{"compound": "Na9Ga4", "space_group": "Cmcm", "method": "MACE-MPA-0 (machine-learned potential)", "V/N [Å³/atom]": 26.6}
{"compound": "VHfCN", "space_group": "P4/mmm", "system": "-2% biaxial strain in the (001) plane", "method": "MACE-MPA-0 (machine-learned potential)", "V/N [Å³/atom]": 10.4}
{"compound": "2H-gallium arsenide", "method": "GFN1-xTB (tight binding)", "V/N [Å³/atom]": 24.1, "measured": "GaAs (F-43m): volume 22.59 Å³/atom (diffraction)"}
{"compound": "rhombohedral YAlO3 (yttrium orthoaluminate)", "space_group": "R-3c", "system": "+1% uniaxial strain along [0001]", "method": "PET-OMat-S (machine-learned potential)", "V/N [Å³/atom]": 10.4, "measured": "unstrained YAlO3 (P63/mmc): volume 12.34 Å³/atom (diffraction)"}
{"compound": "YTaO4", "space_group": "P-4m2", "system": "at 4.5 GPa", "method": "PET-OMat-S (machine-learned potential)", "V/N [Å³/atom]": 11.4, "measured": "YTaO4 (P2/c) at ambient pressure: volume 12.21 Å³/atom (diffraction)"}
{"compound": "monoclinic PtIr3GeSi3", "space_group": "Pm", "method": "PET-OMat-S (machine-learned potential)", "V/N [Å³/atom]": 15.1}
{"compound": "orthorhombic CuGaCl4", "space_group": "Cmmm", "system": "at 8 GPa", "method": "GGA-PBEsol", "V/N [Å³/atom]": 17.8, "measured": "CuGaCl4 (P-42c) at ambient pressure: volume 24.90 Å³/atom (288 K, diffraction)"}
{"compound": "orthorhombic Pd3Ag3Sn2", "space_group": "Pmm2", "method": "GGA-PBEsol", "V/N [Å³/atom]": 16.7}
{"compound": "orthorhombic In2Ga2PSb3", "space_group": "Amm2", "system": "+0.8% biaxial strain in the (001) plane", "method": "PBE+D3", "V/N [Å³/atom]": 30.0}
{"compound": "rhombohedral KBiTe2", "space_group": "R-3m", "method": "GGA-PBE", "V/N [Å³/atom]": 38.0}
{"compound": "rhombohedral Sc4InAl2N7", "space_group": "R3m", "system": "+1.5% uniaxial strain along [1-100]", "method": "GGA-PBE", "V/N [Å³/atom]": 11.0}
{"compound": "C15 HfZn2", "space_group": "Fd-3m", "method": "vdW-DF-cx", "V/N [Å³/atom]": 15.7, "measured": "volume 16.34 Å³/atom (diffraction)"}
{"compound": "WMoS2Se2", "space_group": "Cm", "system": "-0.5% biaxial strain in the (100) plane", "method": "PBE+D3(BJ)", "V/N [Å³/atom]": 18.4}
{"compound": "hexagonal TaNbC2", "space_group": "P-6", "system": "at 10 GPa", "method": "RPBE", "V/N [Å³/atom]": 11.9}
{"compound": "monoclinic AlB4N3As2", "space_group": "Cm", "method": "r²SCAN+D3(BJ)", "V/N [Å³/atom]": 13.3}
{"compound": "trigonal Co3Pd", "space_group": "P-3m1", "method": "GGA-PBEsol", "V/N [Å³/atom]": 11.6}